formula  symmetry  expt.  method  result
kurgantaite SrCaB5O9Cl·H2O  -  volume 10.34 Å³/atom (diffraction)  DFT-r2SCAN  volume 10.4 Å³/atom
Y5Zn2Sn  No. 140  -  DFT-r2SCAN  mean Bader charge (Y) 1.35 e; mean Bader charge (Zn) -2.02 e; mean Bader charge (Sn) -2.45 e
Cu2CdGeSe2S2  Fmm2  -  r2SCAN shifted to the HSE06 gap  refractive index at 589 nm (along a) 3.11; refractive index at 589 nm (along b) 3.21; refractive index at 589 nm (along c) 3.33
ScNi6Ge6  P6/mmm  -  DFT-r2SCAN  wavelength (dip in reflectance) 390 nm; reflectance (dip in reflectance) 42 %